First-principles data

Crystal, Symmetry, System, Theory, Remark, Result, lab value
defect chalcopyrite MgGa2Se4, -, -, HSE06 with spin-orbit coupling, -, energy gap Eg from the HSE06 hybrid functional with spin–orbit interaction 2.83 eV; HSE06 spin-splitting energy ΔE at the VBM 27 meV; HSE06 linear spin-splitting constant α_VBM 0.25 eV Å; HSE06 Rashba fraction of the VBM spin texture 0.00 %; fraction of the valence-band-edge spin texture along a single axis (HSE06) 51 %; HSE06 overall share of valence-band-edge spins along a single axis 51 %, "band gap 2.96 eV (defect chalcopyrite-like, tetragonal, powder, 300 K, UV-Vis-NIR diffuse reflectance)"
In3AlAs4, "P-43m, no. 215", Mg interstitial, a hydrogen-like model (on r2SCAN+rVV10's band mass), a hydrogen-like estimate, "position of the defect's donor level below E_CBM 0.01 eV; trap depth of the deepest defect level, relative to the nearest band edge 0.02 eV", -
La2MgRu2, P4/mbm, (102) surface, DFT (r2SCAN), perhaps lowered by a distortion, surface formation energy 0.8 J m-2, -
MnCo3Al2, "P4/mmm, no. 123", -, DFT (r2SCAN), -, ρ 6.90 g cm⁻³; energy relative to competing phases 29 meV atom⁻¹; E_coh 4.48 eV per atom; D(EF) 0.34 per eV per atom, -